Computed values

According to DFT-PBEsol, Li4 S1 Se3 Sn2 Te2 (space group P1) has an ε$_{s}$ of 9.4.
At the DFT-HSE06 level, trigonal MoHfTa2P4 (space group P3m1) (in the unit cell of Ta2NbMoP4) shows a theoretical energy gap of 0.00 eV.
At the r2SCAN+rVV10 level, BaTcN3 (space group Cmcm) shows a mean atomic volume of 16.0 Å³/atom.
In experiments on unstrained TaS2 (2H, P63/mmc), the highest zone-centre phonon is 404 cm⁻¹ (single crystal, 300 K, Raman spectroscopy). At the r2SCAN+D3(BJ) level, 4Hb-TaS$_{2}$ (-0.75% isotropic strain within the (11$\bar{2}$0) plane) (remark: without LO-TO splitting) shows a highest phonon wavenumber at q = 0 (without LO–TO splitting) of 402 1/cm.
At the DFT (LDA) level, Ga1 Mg2 Zr1 (space group I4/mmm) shows a ΔE$_{f}$ of -0.09 eV atom⁻¹.
According to r2SCAN+D3(BJ), Ba2 Bi2 O7 (space group Imma) has a mean atomic volume of 16.3 Å³/atom.
At the DFT-PBEsol level, Ag1 Si3 Sr1 (space group I4mm) shows a ΔE$_{f}$ of -0.28 eV atom⁻¹.
At the DFT-r2SCAN level, MgScAlO4 (space group Imma) shows a theoretical lowest direct band-gap energy E$_{dir}$ of 4.846 eV.
At the PET-OMat-S (machine-learned potential) level, Cu1 Hf2 Nb2 (space group I4/mmm) shows a mean atomic volume of 18.4 Å³/atom.
At the optB88-vdW level, Ge1 Pt4 Si3 (space group Pm) shows a ΔE$_{f}$ of -0.49 eV atom⁻¹.
According to PET-OMat-S (machine-learned potential), As3 Ga5 Sb2 (space group I$\bar{4}$m2) has a mean atomic volume of 26.2 Å³/atom.
At the DFT-HSE06 level, La2GaSi2Ge (space group P-6m2) (on the lattice of La2GaAl2Ge) shows a D(E) averaged from about 0.2 eV below to about 0.2 eV above E$_{F}$ of 0.518 states/eV per atom.
At the SG4 level, Na2 P1 Rb1 S4 (space group I$\bar{4}$2m) shows a mean atomic volume of 25.6 Å³/atom.
At the SOGGA level, SbAl3As4 (space group P3m1) shows a D(E) averaged from about 0.2 eV below to about 0.2 eV above E$_{F}$ of 0.246 states/eV per atom.
At the DFT-PBEsol level, Al3 Ga1 Ge2 O8 (space group P1) shows a mean atomic volume of 13.9 Å³/atom.
According to DD-RSH-CAM, Cs2 Te5 (space group C2/m) has a theoretical lowest direct band-gap energy E$_{dir}$ of 1.390 eV.
At the DFT-PBEsol level, Lu2In2S (space group R-3m) shows a mean atomic volume of 23.7 Å³/atom.
According to PET-MAD-S 1.6 (machine-learned potential), KNaLi2Te2 (space group P4mm) has a ΔE$_{f}$ of -1.22 eV atom⁻¹.
According to PET-OMat-S+D3(BJ) (machine-learned potential), Cd3 Hg3 Se1 Te5 (space group Pmm2) has a bulk modulus B of 41 GPa.
At the DFT-r2SCAN level, Cs1 K2 O8 P2 Sc1 (space group P$\bar{3}$m1) (+2.4% [11$\bar{2}$0] uniaxial strain) shows an ε$_{s}$ of 9.7.
At the SevenNet-0 (machine-learned potential) level, Ga1 Ir2 Y2 (space group Immm) (remark: without LO-TO splitting) shows a highest phonon wavenumber at q = 0 (without LO–TO splitting) of 190 1/cm.
At the r2SCAN0 level, Al5 In1 N6 (space group R3) shows a theoretical energy gap of 5.32 eV.
At the DFT (LDA) level, Ag3 Ba1 Sc2 (space group P4/mmm) (lattice fixed to that of BaY$_{2}$Ag$_{3}$) shows a theoretical energy gap of 0.00 eV.
According to DFT (LDA), AgZn2AlS4 (space group I-42m) has a hole effective mass m$_{h}$* harmonically averaged over directions of 0.510 m₀.
At the PET-OMat-S (machine-learned potential) level, Eu4PtPd (space group C2/m) (remark: without LO-TO splitting) shows a highest phonon wavenumber at q = 0 (without LO–TO splitting) of 116 1/cm.
At the PET-OMat-S (machine-learned potential) level, Rb4Li4TeSe3 (space group I4mm) shows a mean atomic volume of 28.8 Å³/atom.
At the DFT-HSE06 level, S5 Se1 Sr6 (space group C2/m) (+1.5% isotropic strain within the (001) plane) shows a theoretical energy gap of 3.34 eV.
At the DFT-PBEsol level, Pb3 S1 Se1 Te2 Zn1 (space group Pm) (+2.4% [001] uniaxial strain) shows a theoretical energy gap of 0.50 eV.
At the PET-OMat-S+D3(BJ) (machine-learned potential) level, Al2 In1 N4 Sc1 (space group P$\bar{4}$m2) (pressure: 10 GPa) shows a wavenumber of the lowest-lying optical phonon at the Brillouin zone centre (negative if imaginary) of 108.6 1/cm, an average lattice thermal conductivity at 300 K of 60.93 W/mK, an in-plane (⊥ c) lattice thermal conductivity at 300 K of 81.25 W/mK, a c-axis lattice thermal conductivity at 300 K of 20.30 W/mK and a mean phonon thermal conductivity κ$_{ph}$ at 300 K, excluding phonon-isotope scattering of 61.15 W/mK.
According to DFT-HSE06, Al3 As1 Sb2 (space group P3m1) (remark: doubtful: it includes the strain energy of another functional's geometry) has a ΔE$_{f}$ of -0.37 eV atom⁻¹.
According to r2SCAN+rVV10, Mg2Pb2S3Se (space group R3m) has a theoretical lowest direct band-gap energy E$_{dir}$ of 1.451 eV.
At the DFT-r2SCAN level, Ba2 Cd1 Mg1 Se6 Zn2 (space group C2/m) (+0.8% isotropic strain within the (010) plane) shows a wavenumber of the lowest-lying optical phonon at the Brillouin zone centre (negative if imaginary) of 39.07 1/cm, an orientationally averaged electronic relative permittivity ε$_{r}$,∞ of 5.968 and an orientationally averaged refractive index in the long-wavelength limit of 2.443.